{"formula": "2H-MoSe2", "sg": "P63/mmc", "case": "Mo 3d5/2 core level", "xc": "HSE", "binding energy from the valence band top [eV]": 227.34}
{"formula": "Fe(CO₃)(O₂)", "sg": "P1, triclinic", "xc": "r²SCAN+U+rVV10 and HSE06", "strongest infrared line [cm-1]": 1364, "strongest infrared line's intensity [km/mol]": 1977, "total infrared intensity [km/mol]": 6368, "highest polar longitudinal frequency [cm-1]": 1578}
{"formula": "CaSnTeO₆", "sg": "P312, trigonal", "case": "at T = 600 K", "xc": "r²SCAN", "cubic forces at classical thermal displacements percent of harmonic": 19, "four phonon percent of heat carrying phonons scattering": 7, "tunnelling percent of conductivity": 6}
{"formula": "B2 FeCo", "sg": "Pm-3m", "case": "at 300 K", "xc": "r²SCAN", "remark": "metallic, and in good metals electrons carry most of the heat; the lattice part leaves out scattering by electrons, so may be too high", "electronic thermal conductivity by Wiedemann Franz at 300 K (PBEsol) [W/(m K)]": 310, "lattice thermal conductivity [W/(m K)]": 110, "isotopically pure lattice thermal conductivity [W/(m K)]": 110, "lattice thermal conductivity in 100 nm grains [W/(m K)]": 60, "lattice thermal diffusivity [mm²/s]": 33, "isochoric heat capacity [MJ/(m³ K)]": 3.26, "heat capacity weighted anharmonic linewidth percent of frequency": 0.19}
{"formula": "cryolite-type Na₃NiF₆", "measured": "volume = 12.11 Å³/atom (diffraction)", "xc": "r²SCAN+U", "volume [Å³/atom]": 12}
{"formula": "BaCaSn", "sg": "Pnma, orthorhombic", "xc": "r²SCAN", "mean longitudinal polar phonon [meV]": 15}
{"formula": "ordered Zr₀.₅Ti₀.₅S₃", "sg": "Pm, monoclinic", "case": "at T = 300 K", "xc": "r²SCAN+rVV10", "median speed (heat carriers along the best direction) [km/s]": 2.7, "median lifetime (heat carriers along the best direction) [ps]": 9.0}
{"formula": "NbVP", "sg": "Pnma, orthorhombic", "xc": "r²SCAN", "highest phonon energy [meV]": 56}
{"formula": "ordered Mg₀.₇₅Hg₀.₂₅Te", "sg": "P4̄3m, cubic", "case": "at T = 300 K", "xc": "r²SCAN+rVV10", "cubic forces at classical thermal displacements percent of harmonic": 24, "four phonon percent of heat carrying phonons scattering": 27, "tunnelling percent of conductivity": 4}
{"formula": "LiSr₂Fe₂N₃", "sg": "C2/c, monoclinic", "case": "at T = 300 K", "xc": "r²SCAN", "frequency below which heat is carried (50%) [cm-1]": 69, "frequency below which heat is carried (90%) [cm-1]": 159}
{"formula": "zinc-blende CdS", "sg": "F-43m", "xc": "r²SCAN", "elastic constant (C11) [GPa]": 72.9, "elastic constant (C12) [GPa]": 54.6, "elastic constant (C44) [GPa]": 25.8}
{"formula": "ZnAl₄As₄Se", "sg": "R3m, rhombohedral", "xc": "r²SCAN", "mean phonon frequency (Zn) [cm-1]": 141, "mean phonon frequency (Al) [cm-1]": 304, "mean phonon frequency (As) [cm-1]": 178, "mean phonon frequency (Se) [cm-1]": 157}